Task: estimate the PBEsol+D3(BJ) result for wurtzite AlN (-3.6% biaxial strain in the (10-10) plane, other dimensions held).
Answer: calculated smallest valence-to-conduction band gap at the same k-point 4.712 eV
In experiments on unstrained AlN (hexagonal, P63mc), the band gap is 5.9 eV (293 K).

Task: estimate the r2SCAN result for MgBi2O6 [P42/mnm].
Answer: lowest optical phonon frequency at Γ (imaginary shown as negative) 65.23 cm⁻¹

Task: estimate the PBEsol result for RbB2NbO6 [No. 148].
Answer: E_f -2.5 eV/atom

Q: What does PBEsol give for Cs2LiAlCl6 [Fm-3m]?
A: The calculated energy band gap is 4.0 eV.

Q: What does HSE06 give for Lu2TiO5 [No. 15]?
A: The lowest optical phonon frequency at Γ (imaginary shown as negative) is -137.6 cm⁻¹.

Task: estimate the HSE06 result for K2BaTa2O7 [No. 139] (at 4 GPa).
Answer: lowest optical phonon frequency at Γ (imaginary shown as negative) 73.78 cm⁻¹

Task: estimate the PBEsol result for K2InCl5 [C2].
Answer: speed of sound (shear waves, polycrystal) 1.181 km s⁻¹ and Debye temperature ΘD from the average sound velocity 121.7 K

Task: estimate the PBEsol result for K2Rb2SSe [P4mm].
Answer: average high-frequency dielectric constant 3.693, absorption edge at α = 10 μm⁻¹ 3.080 eV, 589 nm reflectivity 15.87 %, refractive index at 589 nm 2.323, imaginary refractive index (589 nm) 0.047 and refractive index at 193 nm 1.462

Q: What does r2SCAN give for SrLi6F8 [No. 148]?
A: The static dielectric constant is 6.

Task: estimate the MACE-MPA-0 (machine-learned potential) result for ZrPtZn2 [No. 63] (remark: doubtful: it relaxed to a cell whose proportions differ from the given one's by over 8%).
Answer: E_f -0.6 eV/atom

Q: What does PBEsol give for BiSbTe3 [No. 11]?
A: The lowest optical phonon frequency at Γ (imaginary shown as negative) is 27.10 cm⁻¹, the average lattice thermal conductivity at 300 K is 0.963 W/m·K and the isotropic average of the lattice thermal conductivity tensor at 300 K in the absence of isotopic disorder is 0.966 W/m·K.
Measurements on BiSbTe3 (R-3m) find a thermal conductivity of 1 W/(m K) (lattice part, p-type).

Task: estimate the SCAN result for Ti4N [Pm-3m].
Answer: DOS near EF (about ±0.2 eV) 0.941 states/eV per atom

Task: estimate the r2SCAN result for YIn3O6 [R3].
Answer: static dielectric constant 13

Task: estimate the r2SCAN+D3(BJ) result for ordered Zr0.5Ti0.5SeTe [No. 156] (-1% uniaxial strain along [11-20]).
Answer: V/N 26 A^3/atom

Task: estimate the HSE06 result for ordered YOCl0.5Br0.5 [No. 99] (remark: doubtful: it relaxed to a cell whose proportions differ from the given one's by over 8%).
Answer: calculated smallest valence-to-conduction band gap at the same k-point 6.150 eV and directional harmonic mean hole mass ⟨1/mh*⟩⁻¹ 0.958 m0

Q: What does r2SCAN give for Rb2Cu2HfS4 [C222] (+3% uniaxial strain along [001]) (remark: without LO-TO splitting)?
A: The highest phonon wavenumber at q = 0 (without LO–TO splitting) is 386 cm⁻¹.

Q: What does PET-MAD-S 1.6 (machine-learned potential) give for NiAs-type BaO [No. 194] (started as P63/mmc)?
A: The average lattice thermal conductivity at 300 K is 3.666 W/m·K, the κph(300 K) perpendicular to the c axis is 3.449 W/m·K, the phonon thermal conductivity along the c-axis at 300 K is 4.100 W/m·K and the isotropic average of the lattice thermal conductivity tensor at 300 K in the absence of isotopic disorder is 3.671 W/m·K.
Experimentally, BaO (Fm-3m) has a thermal conductivity of 3 W/(m K) (ceramic, 298 K) and a thermal conductivity of 2.3 W/(m K) (300 K).

Q: What does r2SCANh+SOC give for ordered Cd0.2Zn0.8Se0.8Te0.2 [No. 160] (at 0.5 GPa)?
A: The calculated smallest valence-to-conduction band gap at the same k-point is 0.485 eV.

Task: estimate the r2SCAN result for ordered Al0.5In1.5O3 [No. 146] (remark: without LO-TO splitting).
Answer: highest phonon wavenumber at q = 0 (without LO–TO splitting) 650 cm⁻¹

Q: What does PET-MAD-S 1.6 (machine-learned potential) give for CaSn2S3 [P-3m1] (remark: without LO-TO splitting)?
A: The highest phonon wavenumber at q = 0 (without LO–TO splitting) is 268 cm⁻¹.

Q: What does SOGGA11 give for Fe2Pd3Ni [No. 12]?
A: The V/N is 14 A^3/atom.

Task: estimate the SevenNet-l3i5 (machine-learned potential) result for CsAgAlF6 [No. 5] (remark: doubtful).
Answer: Hill-averaged shear modulus GH 10.65 GPa, Young's modulus (Voigt–Reuss–Hill average) 28.68 GPa, Hill-averaged Poisson ratio 0.347, polycrystalline longitudinal elastic wave velocity vl 3.534 km s⁻¹, speed of sound (shear waves, polycrystal) 1.712 km s⁻¹ and Debye temperature ΘD from the average sound velocity 213.2 K

Task: estimate the r2SCAN+SOC result for Hf3ZrCN3 [No. 71].
Answer: DOS near EF (about ±0.2 eV) 0.247 states/eV per atom

Task: estimate the r2SCAN result for NaYBi2O6 [No. 146] (remark: doubtful).
Answer: static dielectric constant 22

Q: What does r2SCAN give for ordered In0.75Ga0.25Se0.25S0.75 [No. 6] (-3% biaxial strain in the (001) plane)?
A: The V/N is 24 A^3/atom.

Task: estimate the PBEsol result for YRuCu [No. 74].
Answer: lowest optical phonon frequency at Γ (imaginary shown as negative) 120.2 cm⁻¹

Task: estimate the PBEsol result for Al4N3P [P-43m] (at 16 GPa).
Answer: V/N 12 A^3/atom

Q: What does DD-RSH-CAM give for MnPbO3 [No. 148]?
A: The calculated smallest valence-to-conduction band gap at the same k-point is 3.699 eV and the largest on-site spin moment is 2.954 μB.

Task: estimate the HSE06 result for ordered GaP0.25As0.5Sb0.25 [No. 82] (-3% uniaxial strain along [110]).
Answer: strain averaged over the two transverse directions 0.657 %

Task: estimate the PBEsol result for TaPt2Cu [I4/mmm] (remark: without LO-TO splitting).
Answer: highest phonon wavenumber at q = 0 (without LO–TO splitting) 185 cm⁻¹

Task: estimate the HSE06 result for Cs2TlCl5 [No. 107].
Answer: calculated smallest valence-to-conduction band gap at the same k-point 3.521 eV and directional harmonic mean hole mass ⟨1/mh*⟩⁻¹ 2.423 m0

Task: estimate the PBEsol result for MgSiO3 [No. 72].
Answer: directional harmonic mean hole mass ⟨1/mh*⟩⁻¹ 2.136 m0